Relaxed structures from a DFT study of Gd on Al's site in MgAl2O4 (Fd-3m)

They can include metastable forms and reference structures, such as a clean host or a free molecule. Learned potentials proposed many of the starting structures, and made any amorphous part.

A periodic cell (Al23GdMg12O48), relaxed in HSE06:
84
Lattice="-8.0847 -4.0424 4.0424 -4.0424 4.0424 8.0847 -4.0424 8.0847 -4.0424" pbc="T T T"
Al -6.067 8.08 -2.019
Al -3.983 6.143 -1.933
O -5.922 6.158 -1.929
O -9.934 3.968 -0.13
O -5.982 7.956 -0.112
Al -2.021 2.022 0.001
Al -8.037 4.041 -0.046
O -7.956 5.913 0.046
Al -6.061 6.062 -0.001
O -4.166 6.212 -0.048
O -3.927 1.903 0.118
O -6.141 4.169 0.109
Mg -7.078 1.01 1.014
Mg -11.161 4.978 0.962
Mg -7.072 9.106 0.97
O -7.954 4.114 1.85
O -3.933 0.101 1.913
O -2.136 1.907 1.915
Al -8.14 5.981 1.931
O -6.201 5.966 1.927
O -8.284 7.881 1.87
O -10.152 1.975 1.972
Al -4.04 2.019 2.02
Al -6.055 4.044 2.017
Al -10.026 0.062 2.098
O -5.944 2.132 2.125
O -4.147 3.938 2.127
O -10.055 6.106 2.068
O -8.154 -0.112 2.171
O -12.253 3.968 2.19
Mg -5.056 -1.013 3.037
Mg -5.011 7.061 3.03
Mg -9.045 3.104 3.078
O -8.285 5.903 3.838
O -10.254 7.881 3.84
O -8.207 -1.94 3.916
O -4.153 2.136 3.922
O -5.94 3.925 3.93
O -9.953 -0.112 3.97
Al -8.082 -0.002 4.041
Al -6.059 2.018 4.039
Al -4.032 4.041 4.034
Al -10.193 5.981 3.984
Gd -8.081 8.082 4.042
O -6.211 0.109 4.113
Al -12.17 4.041 4.086
O -7.957 1.937 4.166
O -10.274 4.114 4.17
O -12.078 5.912 4.167
O -5.909 8.286 4.243
O -7.88 10.261 4.244
Mg -11.109 1.01 5.045
Mg -7.064 5.008 5.06
Mg -11.154 9.106 5.052
O -8.01 0.109 5.912
O -3.929 4.156 5.942
O -10.197 5.966 5.922
Al -6.138 -0.063 5.986
O -6.156 1.883 5.967
O -12.014 4.169 5.983
Al -8.085 2.017 6.065
Al -10.107 4.044 6.068
Al -12.125 6.062 6.062
O -12.235 7.956 6.142
Al -14.143 8.08 6.056
O -9.998 2.132 6.18
O -8.194 3.925 6.183
O -14.052 6.158 6.202
O -5.966 6.199 6.157
O -7.88 8.286 6.215
Mg -9.087 -1.013 7.068
Mg -5.058 3.072 7.066
Mg -9.094 7.06 7.113
O -8.201 2.137 7.97
O -9.997 3.938 7.976
O -12.171 6.212 7.957
Al -10.104 2.019 8.083
Al -8.09 4.041 8.092
Al -14.057 6.143 8.141
O -10.211 0.101 8.191
O -12.006 1.903 8.197
O -6.182 4.157 8.195
O -10.209 1.907 9.987
Al -12.123 2.021 10.102

A periodic cell (Al23GdMg12O48, charge -1, atomic moments summing to 0.6 μB), relaxed in HSE06 with forces of up to 0.39 eV/Å left:
84
Lattice="-8.0847 -4.0424 4.0424 -4.0424 4.0424 8.0847 -4.0424 8.0847 -4.0424" pbc="T T T"
Al -6.072 8.074 -2.011
O -5.929 6.171 -1.919
Al -3.964 6.153 -1.923
O -9.901 3.987 -0.146
Al -8.017 4.045 -0.069
O -6.001 7.957 -0.099
Al -2.013 2.012 0
O -7.948 5.907 0.03
Al -6.063 6.06 -0.003
O -4.178 6.213 -0.034
O -3.925 1.899 0.113
O -6.124 4.163 0.094
Mg -11.179 4.928 0.941
Mg -7.089 1.01 1.013
Mg -7.088 9.104 0.996
O -7.943 4.1 1.823
O -8.298 7.846 1.845
O -3.939 0.103 1.911
O -2.14 1.904 1.916
O -6.197 5.949 1.914
Al -8.163 5.969 1.92
O -10.121 1.989 2.022
Al -4.041 2.018 2.018
Al -6.053 4.046 2.005
O -10.091 6.088 2.014
Al -10.025 0.069 2.096
O -5.943 2.132 2.122
O -4.144 3.933 2.127
O -8.146 -0.123 2.176
O -12.268 3.978 2.214
Mg -5.058 -1.018 3.041
Mg -9.032 3.15 3.096
Mg -5.066 7.067 3.063
O -8.37 5.836 3.781
O -10.3 7.806 3.813
O -8.201 -1.947 3.924
O -4.159 2.137 3.923
O -5.951 3.932 3.924
O -9.951 -0.122 3.976
Al -8.084 -0.003 4.04
Al -6.071 2.023 4.037
Al -4.042 4.041 4.04
Al -10.218 5.958 3.955
Gd -8.09 8.074 4.035
O -6.217 0.115 4.104
Al -12.193 4.032 4.107
O -7.968 1.94 4.155
O -10.31 4.091 4.184
O -12.106 5.892 4.176
O -5.871 8.358 4.267
O -7.797 10.322 4.299
Mg -11.109 1.012 5.04
Mg -7.083 5.078 5.03
Mg -11.104 9.096 5.017
O -8.022 0.116 5.904
O -6.181 1.893 5.941
O -10.21 5.949 5.928
Al -6.142 -0.077 5.985
O -3.928 4.141 5.951
O -12.034 4.157 6.005
Al -14.132 8.075 6.049
Al -8.085 2.026 6.053
Al -10.121 4.045 6.073
Al -12.127 6.06 6.061
O -12.22 7.963 6.117
O -9.999 2.133 6.182
O -8.198 3.936 6.172
O -14.044 6.171 6.194
O -5.944 6.184 6.182
O -7.869 8.317 6.232
Mg -9.079 -1.017 7.067
Mg -5.042 2.999 7.093
Mg -9.08 7.059 7.082
O -12.146 6.227 7.946
O -8.198 2.136 7.965
O -9.995 3.933 7.982
Al -10.105 2.018 8.083
Al -8.083 4.038 8.083
O -10.215 0.102 8.183
O -12.013 1.901 8.199
O -6.174 4.145 8.198
Al -14.033 6.164 8.167
O -10.211 1.903 9.983
Al -12.125 2.008 10.111

A periodic cell (Al23GdMg12O48, charge +1, atomic moments summing to 0.9 μB), relaxed in HSE06 with forces of up to 0.24 eV/Å left:
84
Lattice="-8.0847 -4.0424 4.0424 -4.0424 4.0424 8.0847 -4.0424 8.0847 -4.0424" pbc="T T T"
Al -6.059 8.09 -2.018
Al -3.979 6.147 -1.927
O -5.908 6.166 -1.921
O -9.935 3.978 -0.13
O -5.968 7.966 -0.107
Al -2.018 2.017 0.006
Al -8.04 4.041 -0.035
O -7.953 5.917 0.045
Al -6.057 6.061 0.004
O -4.165 6.206 -0.044
O -3.921 1.903 0.121
O -6.148 4.163 0.11
Mg -7.066 1.009 1.014
Mg -11.16 4.991 0.964
Mg -7.07 9.112 0.968
O -3.922 0.098 1.911
O -2.131 1.907 1.916
O -7.958 4.114 1.856
Al -8.128 5.978 1.931
O -6.205 5.964 1.924
O -8.28 7.885 1.891
O -10.153 1.959 1.958
Al -4.037 2.02 2.02
Al -6.053 4.039 2.016
O -8.177 -0.106 2.145
Al -10.045 0.055 2.127
O -5.944 2.133 2.124
O -4.149 3.938 2.128
O -10.048 6.12 2.083
O -12.24 3.971 2.196
Mg -5.048 -1.017 3.021
Mg -4.999 7.043 3.001
Mg -9.034 3.07 3.072
O -8.284 5.931 3.846
O -10.28 7.895 3.85
O -8.2 -1.926 3.912
O -4.153 2.135 3.919
O -5.946 3.924 3.93
O -9.942 -0.109 3.989
Al -8.077 -0.005 4.027
Al -6.052 2.026 4.028
Al -4.034 4.041 4.031
Al -10.155 5.901 3.984
O -6.209 0.104 4.082
Al -12.164 4.028 4.084
Gd -8.093 8.097 4.059
O -7.952 1.914 4.18
O -10.264 4.08 4.17
O -12.033 5.941 4.162
O -5.967 8.266 4.216
O -7.887 10.251 4.24
Mg -11.11 1.009 5.055
Mg -7.059 5.013 5.064
Mg -11.196 9.17 5.123
Al -6.1 -0.065 5.908
O -3.931 4.162 5.937
O -10.182 5.959 5.911
O -7.967 0.097 5.951
O -6.137 1.863 5.964
O -12.01 4.18 5.973
Al -8.071 2.021 6.075
Al -10.093 4.03 6.077
Al -12.116 6.066 6.068
O -9.988 2.123 6.184
O -8.182 3.921 6.182
O -14.051 6.162 6.201
O -5.971 6.21 6.162
O -12.232 7.948 6.151
O -7.888 8.281 6.206
Mg -9.101 -1.016 7.07
Mg -5.058 3.079 7.058
Mg -9.093 7.053 7.123
O -8.194 2.139 7.97
O -9.991 3.939 7.973
O -12.19 6.195 7.962
Al -10.104 2.019 8.081
Al -8.082 4.046 8.091
Al -14.074 6.173 8.134
O -10.211 0.102 8.191
O -12.008 1.907 8.192
O -6.172 4.158 8.196
O -10.206 1.909 9.979
Al -10.107 -0.001 10.094
Al -12.124 2.022 10.094

A periodic cell (Al23GdMg12O48, charge +2), relaxed in HSE06:
84
Lattice="-8.0847 -4.0424 4.0424 -4.0424 4.0424 8.0847 -4.0424 8.0847 -4.0424" pbc="T T T"
Al -6.051 8.05 -2.024
O -5.873 6.107 -1.947
Al -3.954 6.176 -1.92
O -3.821 4.227 -1.721
O -9.958 4.018 -0.115
O -5.945 7.91 -0.134
Al -8.068 4.043 -0.015
Al -6.036 6.009 -0.004
O -4.125 6.209 -0.046
Al -2.013 1.984 0.066
O -6.187 4.108 0.105
O -7.931 5.974 0.15
O -3.904 1.877 0.162
Mg -6.892 9.206 0.893
Mg -7.112 1.017 1.011
Mg -11.115 5.075 0.993
O -10.133 1.817 1.826
O -3.916 0.053 1.926
O -7.968 4.068 1.876
O -6.12 5.812 1.906
O -2.126 1.862 1.963
Al -6.042 3.955 2.021
Al -7.996 5.913 2.036
O -9.91 6.267 2.05
Al -4.032 1.968 2.058
O -5.945 2.074 2.149
O -8.238 -0.09 2.151
O -4.145 3.88 2.155
O -12.196 3.968 2.169
Al -10.087 0.027 2.329
O -7.432 7.996 2.334
Mg -4.933 6.961 2.85
Mg -9.075 3.01 3.031
Mg -5.052 -1.018 3.071
O -6.383 8.163 3.382
O -10.407 7.898 3.823
O -8.209 -1.914 3.923
O -8.279 5.945 3.865
Al -8.09 0 4.05
O -4.157 2.099 3.961
O -5.945 3.888 3.953
Al -10.205 5.95 3.957
O -9.955 -0.131 4.086
Al -6.053 2.001 4.067
Al -12.152 4.042 4.069
Al -4.051 4.042 4.052
O -10.253 4.115 4.113
O -12.08 5.916 4.128
O -6.192 0.089 4.197
O -7.964 1.913 4.168
O -7.904 10.225 4.237
Gd -8.384 8.087 4.34
Mg -11.138 0.989 5.106
Mg -7.052 5.014 5.056
Mg -11.244 9.181 5.073
O -8.127 0.131 5.914
O -11.992 4.216 5.947
O -3.951 4.197 5.946
O -10.18 6.018 5.876
Al -6.37 -0.028 6.046
O -6.159 1.83 6.004
Al -12.122 6.116 6.038
Al -8.149 2.058 6.057
Al -10.102 4.076 6.053
O -14.032 6.313 6.124
O -10.046 2.18 6.171
O -8.198 3.942 6.173
O -6.001 6.253 6.161
O -12.231 8.017 6.189
Mg -9.146 -0.991 7.097
Mg -5.055 3.071 7.053
Mg -9.113 6.987 7.202
O -8.245 2.164 7.949
O -12.276 6.152 7.933
O -10.01 3.989 7.96
Al -14.162 6.218 7.999
Al -10.141 2.074 8.076
Al -8.097 4.042 8.098
O -10.238 0.161 8.189
O -12.044 1.943 8.201
O -6.171 4.142 8.199
O -10.232 1.968 9.989
Al -10.104 0.086 10.086
Al -12.15 2.04 10.097

A periodic cell (Al23GdMg12O48, charge -2, atomic moments summing to 1.1 μB), relaxed in HSE06 with forces of up to 0.16 eV/Å left:
84
Lattice="-8.0847 -4.0424 4.0424 -4.0424 4.0424 8.0847 -4.0424 8.0847 -4.0424" pbc="T T T"
O -5.934 6.172 -1.951
Al -3.948 6.176 -1.94
O -3.732 4.379 -1.768
O -9.926 3.988 -0.162
Al -8.003 4.027 -0.113
O -6.036 7.957 -0.125
Al -2.001 2.037 0.005
O -6.101 4.121 0.004
O -7.957 5.894 -0.003
Al -6.061 6.029 -0.048
O -4.204 6.236 -0.048
O -3.916 1.914 0.121
Mg -7.11 1.037 0.989
Mg -11.171 4.939 0.953
Mg -7.107 9.078 1.021
O -7.91 4.063 1.742
O -6.18 5.899 1.821
O -3.943 0.109 1.9
O -2.138 1.912 1.914
Al -8.144 5.945 1.898
O -8.281 7.821 1.904
Al -2.038 -0.006 2.021
Al -4.039 2.024 2.014
O -10.091 2.111 2.033
Al -6.043 4.028 1.954
O -10.118 6.112 2.006
Al -10.141 8.009 1.983
O -5.933 2.125 2.119
O -4.138 3.935 2.12
O -8.1 -0.085 2.221
Al -9.971 0.161 2.152
O -12.286 3.987 2.198
Mg -5.062 -1.004 3.037
Mg -8.981 3.279 3.143
Mg -5.182 7.02 3.122
O -8.45 5.611 3.674
O -10.22 7.821 3.843
O -8.176 -1.929 3.948
O -4.148 2.141 3.93
O -5.951 3.933 3.924
O -9.903 -0.085 4.023
Al -4.055 4.058 4.037
Al -10.226 5.945 3.98
Al -8.045 0.009 4.079
O -6.184 0.136 4.134
Al -6.057 2.042 4.05
Al -12.237 4.027 4.12
O -7.947 1.964 4.177
O -10.382 4.063 4.213
O -12.127 5.894 4.167
Gd -7.969 7.871 4.155
O -7.847 10.23 4.277
Mg -11.135 1.037 5.013
Mg -7.095 5.163 5.029
Mg -11.103 9.077 5.016
O -7.99 0.136 5.94
O -10.303 5.899 5.943
O -6.14 1.89 5.984
O -12.12 4.121 6.022
O -3.929 4.157 5.952
Al -8.073 2.042 6.067
Al -10.17 4.028 6.081
Al -12.172 6.029 6.062
O -12.248 7.957 6.088
O -10.005 2.125 6.19
O -8.199 3.932 6.173
O -14.075 6.172 6.19
O -5.895 6.219 6.228
Mg -9.002 7.02 6.942
Mg -9.087 -1.004 7.062
Mg -5.022 3.03 7.101
O -12.172 6.236 7.919
O -8.194 2.141 7.975
O -10.003 3.935 7.985
Al -10.109 2.024 8.084
Al -8.087 4.058 8.069
O -10.223 0.109 8.181
O -12.002 1.914 8.207
O -6.172 4.156 8.194
Al -14.064 6.176 8.176
O -13.892 4.379 8.392
O -10.209 1.912 9.985
Al -10.102 -0.006 10.086
Al -12.118 2.037 10.122

A periodic cell (Al23GdMg12O48, charge +1, atomic moments summing to 0.9 μB), relaxed in HSE06 with forces of up to 0.16 eV/Å left:
84
Lattice="-8.0847 -4.0424 4.0424 -4.0424 4.0424 8.0847 -4.0424 8.0847 -4.0424" pbc="T T T"
O -5.916 6.158 -1.931
Al -3.987 6.167 -1.941
O -9.937 3.978 -0.13
O -4.166 6.2 -0.058
O -5.978 7.953 -0.111
Al -2.026 2.017 0.001
Al -8.043 4.04 -0.043
Al -6.063 6.06 -0.003
O -3.927 1.902 0.115
O -6.148 4.167 0.106
O -7.96 5.921 0.053
Mg -7.062 1.011 1.011
Mg -11.165 4.996 0.959
Mg -7.056 9.124 0.957
O -3.931 0.099 1.908
O -2.139 1.906 1.911
O -7.958 4.102 1.851
Al -8.139 5.954 1.937
O -6.21 5.962 1.926
O -8.283 7.882 1.878
Al -2.029 0 2.018
O -10.161 1.965 1.961
Al -4.042 2.018 2.019
Al -6.054 4.035 2.019
Al -10.018 0.061 2.113
O -5.944 2.129 2.126
O -4.152 3.936 2.129
O -10.05 6.113 2.076
O -8.157 -0.105 2.157
O -12.252 3.976 2.187
Mg -5.054 -1.018 3.019
Mg -5.001 7.036 3.008
Mg -9.046 3.082 3.078
O -8.283 5.907 3.841
O -10.247 7.881 3.84
O -8.213 -1.928 3.91
O -4.157 2.133 3.923
O -5.945 3.92 3.931
O -9.963 -0.106 3.972
Al -8.084 -0.004 4.039
Al -6.057 2.018 4.036
Al -4.037 4.039 4.034
Al -10.184 5.948 3.986
Gd -8.084 8.08 4.04
O -6.205 0.099 4.108
Al -12.167 4.038 4.081
O -7.955 1.921 4.169
O -10.274 4.1 4.167
O -12.068 5.923 4.164
O -5.921 8.282 4.239
O -7.885 10.256 4.239
Mg -11.114 1.01 5.06
Mg -7.06 5.004 5.064
Mg -11.168 9.127 5.072
O -8.011 0.098 5.922
O -3.933 4.158 5.942
O -10.198 5.962 5.914
Al -6.15 -0.068 5.966
O -6.153 1.862 5.971
O -12.018 4.169 5.977
Al -8.088 2.018 6.066
Al -10.104 4.035 6.07
Al -12.126 6.06 6.061
O -12.235 7.951 6.145
O -9.997 2.129 6.18
O -8.192 3.92 6.179
O -14.055 6.158 6.208
O -5.973 6.216 6.151
O -7.885 8.281 6.203
Mg -9.106 -1.018 7.068
Mg -5.066 3.074 7.058
Mg -9.112 7.038 7.123
O -8.201 2.132 7.967
O -9.995 3.936 7.972
O -12.185 6.197 7.958
Al -10.105 2.018 8.082
Al -8.089 4.039 8.088
Al -14.068 6.172 8.136
O -10.215 0.099 8.192
O -12.01 1.903 8.196
O -6.181 4.157 8.191
O -10.213 1.907 9.984
Al -10.107 0 10.094
Al -12.123 2.017 10.097

A periodic cell (Al23GdMg12O48, charge +2), relaxed in DD-RSH-CAM with forces of up to 0.18 eV/Å left:
84
Lattice="-8.0847 -4.0424 4.0424 -4.0424 4.0424 8.0847 -4.0424 8.0847 -4.0424" pbc="T T T"
Al -6.048 8.045 -2.015
O -5.869 6.113 -1.938
Al -3.957 6.166 -1.922
O -3.816 4.213 -1.754
O -9.956 4.026 -0.12
O -4.123 6.202 -0.051
O -5.929 7.904 -0.13
Al -8.062 4.043 -0.02
Al -6.03 6.005 -0.002
Al -2.013 1.978 0.077
O -6.183 4.102 0.111
O -3.901 1.87 0.179
O -7.919 5.961 0.153
Mg -6.876 9.208 0.894
Mg -7.119 1.02 1.015
Mg -11.116 5.075 0.998
O -10.135 1.805 1.826
O -3.908 0.046 1.933
O -7.962 4.06 1.874
O -6.124 5.798 1.901
O -2.125 1.849 1.972
Al -6.037 3.948 2.023
Al -7.994 5.895 2.034
Al -4.03 1.961 2.069
O -9.91 6.279 2.052
O -8.246 -0.094 2.164
O -5.938 2.071 2.159
O -4.145 3.872 2.167
O -12.188 3.952 2.174
Al -10.089 0.022 2.339
O -7.405 7.995 2.326
Mg -4.934 6.959 2.834
Mg -9.079 3.009 3.033
Mg -5.056 -1.022 3.078
O -6.376 8.164 3.353
O -10.372 7.912 3.819
O -8.214 -1.909 3.932
O -8.274 5.954 3.857
O -4.156 2.095 3.965
O -5.943 3.874 3.957
Al -10.203 5.961 3.959
O -9.963 -0.135 4.086
Al -8.098 -0.001 4.058
Al -6.055 1.997 4.072
Al -12.145 4.042 4.062
Al -4.056 4.042 4.056
O -10.257 4.132 4.105
O -12.076 5.924 4.124
O -6.204 0.093 4.206
O -7.972 1.908 4.173
O -7.897 10.217 4.232
Gd -8.356 8.086 4.315
Mg -11.141 0.987 5.114
Mg -7.054 5.01 5.057
Mg -11.24 9.183 5.065
O -8.127 0.134 5.922
O -11.996 4.222 5.93
O -3.955 4.21 5.944
O -10.189 6.012 5.871
Al -6.379 -0.024 6.049
O -6.167 1.829 6
Al -10.111 4.082 6.049
Al -12.124 6.121 6.032
Al -8.16 2.063 6.057
O -14.028 6.328 6.126
O -10.055 2.193 6.169
O -8.206 3.94 6.176
O -5.998 6.255 6.169
O -12.236 8.023 6.185
Mg -9.155 -0.988 7.1
Mg -5.055 3.075 7.055
Mg -9.105 6.985 7.198
O -8.263 2.171 7.945
O -12.28 6.164 7.922
O -10.016 3.996 7.952
Al -14.16 6.237 7.998
Al -10.152 2.081 8.074
Al -8.103 4.042 8.104
O -10.251 0.17 8.189
O -12.049 1.946 8.2
O -6.174 4.143 8.209
O -10.242 1.971 9.981
Al -10.106 0.094 10.08
Al -12.156 2.045 10.099

A periodic cell (Al23GdMg12O48, charge +1, atomic moments summing to 0.9 μB), relaxed in DD-RSH-CAM with forces of up to 0.12 eV/Å left:
84
Lattice="-8.0847 -4.0424 4.0424 -4.0424 4.0424 8.0847 -4.0424 8.0847 -4.0424" pbc="T T T"
Al -6.061 8.076 -2.016
O -5.901 6.147 -1.923
Al -3.988 6.139 -1.929
O -9.949 4.014 -0.139
O -5.958 7.944 -0.112
Al -2.022 2.007 0.019
Al -8.044 4.051 -0.045
O -7.957 5.913 0.039
Al -6.063 6.052 -0.012
O -4.156 6.201 -0.045
O -3.92 1.902 0.129
O -6.162 4.152 0.107
Mg -7.06 1.011 1.019
Mg -11.174 5.023 0.973
Mg -7.065 9.099 0.958
O -7.97 4.116 1.84
O -3.917 0.096 1.909
O -10.156 1.936 1.939
O -2.134 1.896 1.92
O -6.218 5.944 1.902
Al -8.144 5.976 1.922
O -8.273 7.875 1.888
Al -4.036 2.012 2.026
Al -6.066 4.023 2.015
O -8.216 -0.097 2.135
O -5.937 2.127 2.13
O -4.16 3.935 2.139
O -10.053 6.13 2.08
Al -10.069 0.049 2.208
O -12.237 3.948 2.185
Mg -4.931 6.948 2.902
Mg -5.056 -1.012 3.024
Mg -9.054 3.082 3.067
O -8.277 5.923 3.837
O -8.215 -1.916 3.901
O -4.154 2.13 3.921
O -5.947 3.91 3.93
O -10.213 7.894 3.861
O -9.954 -0.116 4.008
Al -8.082 0.003 4.049
Al -6.06 2.015 4.037
Al -4.041 4.03 4.036
Al -10.192 5.966 3.988
Gd -8.139 8.082 4.034
O -6.223 0.108 4.102
Al -12.157 4.039 4.072
O -7.965 1.924 4.165
O -10.266 4.119 4.167
O -12.072 5.918 4.162
O -5.854 8.255 4.192
O -7.865 10.239 4.232
Mg -11.108 1.005 5.074
Mg -7.067 4.999 5.062
Mg -11.169 9.108 5.075
O -7.999 0.11 5.917
O -3.942 4.177 5.935
O -10.207 5.962 5.921
Al -6.136 -0.059 5.963
O -6.155 1.865 5.962
O -12.009 4.176 5.963
Al -8.082 2.013 6.071
Al -10.093 4.044 6.07
Al -12.134 6.059 6.058
O -9.998 2.135 6.195
O -8.186 3.91 6.193
O -14.065 6.17 6.22
O -5.985 6.225 6.161
O -12.244 7.942 6.163
O -7.872 8.279 6.184
Mg -9.097 -1.007 7.068
Mg -5.061 3.075 7.055
Mg -9.091 7.051 7.12
O -8.201 2.13 7.976
O -9.986 3.938 7.973
O -12.231 6.177 7.97
Al -10.1 2.023 8.085
Al -8.083 4.036 8.096
Al -14.098 6.259 8.129
O -10.224 0.106 8.197
O -12.01 1.901 8.193
O -6.173 4.161 8.198
O -10.226 1.923 9.971
Al -10.113 0.019 10.084
Al -12.138 2.028 10.091

A periodic cell (Al23GdMg12O48), relaxed in DD-RSH-CAM:
84
Lattice="-8.0847 -4.0424 4.0424 -4.0424 4.0424 8.0847 -4.0424 8.0847 -4.0424" pbc="T T T"
Al -6.065 8.08 -2.02
Al -3.981 6.139 -1.933
O -5.916 6.159 -1.92
O -9.931 3.956 -0.13
O -5.971 7.952 -0.116
Al -2.021 2.023 0.001
Al -8.041 4.041 -0.042
O -7.961 5.912 0.046
Al -6.061 6.062 -0.001
O -4.162 6.212 -0.048
O -3.928 1.905 0.119
O -6.152 4.171 0.114
Mg -7.073 1.007 1.016
Mg -11.159 4.977 0.964
Mg -7.068 9.101 0.968
O -7.953 4.126 1.847
O -3.928 0.106 1.904
O -2.143 1.906 1.91
Al -8.142 5.985 1.93
O -6.207 5.966 1.919
O -8.285 7.878 1.881
O -10.151 1.971 1.973
Al -4.04 2.019 2.02
Al -6.057 4.044 2.018
Al -10.026 0.061 2.098
O -5.937 2.133 2.13
O -4.152 3.934 2.136
O -10.056 6.111 2.068
O -8.157 -0.117 2.176
O -12.253 3.956 2.193
Mg -5.058 -1.01 3.031
Mg -5.009 7.066 3.027
Mg -9.048 3.105 3.076
O -8.286 5.914 3.838
O -10.244 7.878 3.839
O -8.206 -1.939 3.918
O -4.152 2.134 3.921
O -5.937 3.916 3.931
O -9.947 -0.116 3.967
Al -8.082 -0.002 4.041
Al -6.059 2.016 4.039
Al -4.034 4.041 4.035
Al -10.194 5.985 3.982
Gd -8.082 8.082 4.041
O -6.217 0.114 4.115
Al -12.166 4.041 4.083
O -7.959 1.936 4.164
O -10.277 4.126 4.17
O -12.078 5.912 4.164
O -5.922 8.29 4.243
O -7.88 10.251 4.245
Mg -11.107 1.007 5.051
Mg -7.064 5.006 5.059
Mg -11.156 9.101 5.055
O -8.008 0.114 5.906
O -3.93 4.165 5.938
O -10.205 5.966 5.916
Al -6.138 -0.063 5.985
O -6.161 1.878 5.963
O -12.01 4.172 5.972
Al -8.084 2.016 6.065
Al -10.105 4.044 6.067
Al -12.125 6.062 6.062
Al -14.144 8.08 6.058
O -9.993 2.133 6.187
O -8.192 3.916 6.186
O -14.044 6.158 6.208
O -5.962 6.203 6.162
O -12.239 7.952 6.153
O -7.88 8.289 6.203
Mg -9.092 -1.01 7.066
Mg -5.058 3.074 7.066
Mg -9.097 7.066 7.115
O -8.202 2.134 7.971
O -9.987 3.933 7.972
O -12.172 6.212 7.961
Al -10.103 2.019 8.084
Al -8.088 4.041 8.09
Al -14.057 6.139 8.142
O -10.219 0.105 8.196
O -12.005 1.905 8.196
O -6.185 4.165 8.194
O -10.213 1.906 9.981
Al -12.123 2.023 10.102

A periodic cell (Al23GdMg12O48, charge -1, atomic moments summing to 0.7 μB), relaxed in DD-RSH-CAM with forces of up to 0.30 eV/Å left:
84
Lattice="-8.0847 -4.0424 4.0424 -4.0424 4.0424 8.0847 -4.0424 8.0847 -4.0424" pbc="T T T"
Al -6.069 8.071 -2.012
O -5.927 6.168 -1.912
Al -3.963 6.151 -1.924
O -9.902 3.974 -0.148
Al -8.024 4.044 -0.063
O -5.989 7.954 -0.105
Al -2.01 2.011 0.001
O -7.954 5.905 0.031
Al -6.063 6.06 -0.003
O -4.172 6.214 -0.034
O -3.924 1.9 0.114
O -6.136 4.167 0.1
Mg -11.173 4.933 0.947
Mg -7.084 1.008 1.014
Mg -7.087 9.096 0.989
O -7.943 4.113 1.822
O -3.934 0.107 1.903
O -2.146 1.901 1.913
Al -8.164 5.972 1.921
O -6.199 5.952 1.907
O -8.298 7.84 1.854
O -10.122 1.979 2.02
Al -4.041 2.018 2.018
Al -6.056 4.049 2.007
O -10.091 6.098 2.017
Al -10.028 0.064 2.093
O -5.937 2.134 2.124
O -4.149 3.928 2.136
O -8.15 -0.128 2.18
O -12.268 3.966 2.215
Mg -5.06 -1.015 3.036
Mg -9.038 3.145 3.089
Mg -5.057 7.075 3.061
O -8.37 5.84 3.779
O -10.292 7.802 3.814
O -8.198 -1.946 3.927
O -4.159 2.135 3.921
O -5.948 3.927 3.921
O -9.947 -0.127 3.972
Al -8.084 -0.003 4.039
Al -6.073 2.024 4.036
Al -4.044 4.04 4.042
Al -10.214 5.963 3.955
Gd -8.089 8.075 4.036
O -6.222 0.12 4.108
Al -12.186 4.033 4.101
O -7.971 1.94 4.153
O -10.309 4.104 4.184
O -12.102 5.891 4.17
O -5.88 8.363 4.266
O -7.797 10.319 4.302
Mg -11.107 1.008 5.044
Mg -7.086 5.074 5.029
Mg -11.113 9.088 5.019
O -8.018 0.12 5.899
O -6.191 1.898 5.932
O -3.925 4.146 5.947
O -10.216 5.951 5.927
Al -6.14 -0.072 5.988
O -12.025 4.161 5.994
Al -8.087 2.027 6.05
Al -10.118 4.048 6.07
Al -12.126 6.06 6.061
O -12.227 7.958 6.128
Al -14.134 8.072 6.051
O -9.996 2.134 6.188
O -8.201 3.93 6.175
O -14.037 6.169 6.194
O -5.934 6.178 6.191
O -7.871 8.324 6.222
Mg -9.083 -1.014 7.066
Mg -5.04 3.003 7.094
Mg -9.082 7.067 7.089
O -8.199 2.134 7.964
O -9.986 3.929 7.978
O -12.149 6.228 7.952
Al -10.106 2.017 8.083
Al -8.081 4.038 8.081
O -10.223 0.106 8.187
O -12.012 1.902 8.2
O -6.176 4.15 8.201
Al -14.037 6.16 8.166
O -10.214 1.901 9.978
Al -12.124 2.008 10.114
